First-principles data

crystal	symmetry	case	measured	functional	remark	result
Ti₃C₂N	#164	-	-	DFT-PBEsol	-	bulk resistivity at room temperature 12.0 micro-ohm cm
Cu₂Ga intermetallic	#164	-	-	DFT-PBEsol	without LO-TO splitting	top zone-centre optical mode 223 cm⁻¹
lanthanum lutetium oxide (LaLuO₃)	#62	under biaxial strain of -1% in the (001) plane	-	DFT-PBEsol	without LO-TO splitting	top zone-centre optical mode 635 cm⁻¹
CaLa2Ru	P4/mmm	-	-	DFT-PBEsol	-	basal-plane ρλ 16.48 10⁻¹⁶ Ω m²; out-of-plane (c-axis) ρλ product 27.61 10⁻¹⁶ Ω m²; νH 0.411; longitudinal sound speed in the polycrystalline material 2.762 km s⁻¹; transverse elastic wave velocity in the polycrystal 1.076 km s⁻¹; θD from elastic constants 116.1 K
C15 NbCo2	Fd-3m	-	volume 12.95 Å³/atom (diffraction)	DFT (r2SCAN)	-	volume 12.4 Å³ per atom
K₄NiSb₂S₈	#2	-	-	evGW@r²SCAN	-	calculated band gap 3.64 eV
zirconium chromium nitride (Zr₂CrN)	#166	-	-	hybrid DFT (HSE06)	-	formation energy from the elements -0.77 eV per atom
ordered Zn₀.₅Hg₀.₅Te	#156	(112̄0) plane strained biaxially by +3%, remaining dimensions unchanged	-	WC	-	elastic strain energy 18.10 meV/atom; average in-plane stress (tensile positive) 2.804 GPa
lead tin selenide (Pb₂SnSe₃)	#164	-	-	PET-OMAD-S (machine-learned potential)	-	VRH shear modulus G 22.10 GPa; E_Hill 57.34 GPa; elastic tensor component C11 76.21 GPa; elastic tensor component C12 24.73 GPa; elastic tensor component C13 40.38 GPa; elastic tensor component C33 61.10 GPa
Cu2FeCl4	I-42m	-	-	HSE03	-	electron band mass 1.14 mₑ
antifluorite K₂S	-	-	formation enthalpy -380.6 kJ/mol (powder, 298.15 K, National Bureau of Standards selected value from evaluated thermochemical measurements)	DFT (r2SCAN)	-	formation energy from the elements -1.26 eV per atom
BaAgAu₂Ga intermetallic	#119	-	-	DFT-PBEsol	-	elastic tensor component C33 94.05 GPa; elastic tensor component C44 16.56 GPa; free-carrier plasma energy averaged over all directions 4.923 eV; ħω_p,ab 5.371 eV; c-axis Drude plasma frequency 3.874 eV; direction-averaged ρλ 15.63 10⁻¹⁶ Ω m²
chromium silicide (CrSi₂)	#123	-	CrSi2 (P6422): highest zone-centre phonon 456 cm⁻¹ (single crystal, 295 K, circularly polarised Raman)	hybrid DFT (HSE06)	not the ground state; without LO-TO splitting	top zone-centre optical mode 506 cm⁻¹
sodium silver aluminum fluoride (NaAg₂AlF₆)	#225	-	-	DFT-PBEsol	-	hole effective mass (harmonic mean over directions) 3.324 mₑ
tantalum titanium silicide (TaTiSi₄)	#12	in the ZrTiSi₄ lattice	-	DFT (r2SCAN)	-	electronic density of states near the Fermi level (within about 0.2 eV) 0.385 states/eV per atom; free-carrier plasma energy averaged over all directions 5.808 eV; direction-averaged ρλ 10.95 10⁻¹⁶ Ω m²
Sr3Ga3Ge2SbO14	P321	-	-	DFT-PBEsol	without LO-TO splitting	top zone-centre optical mode 802 cm⁻¹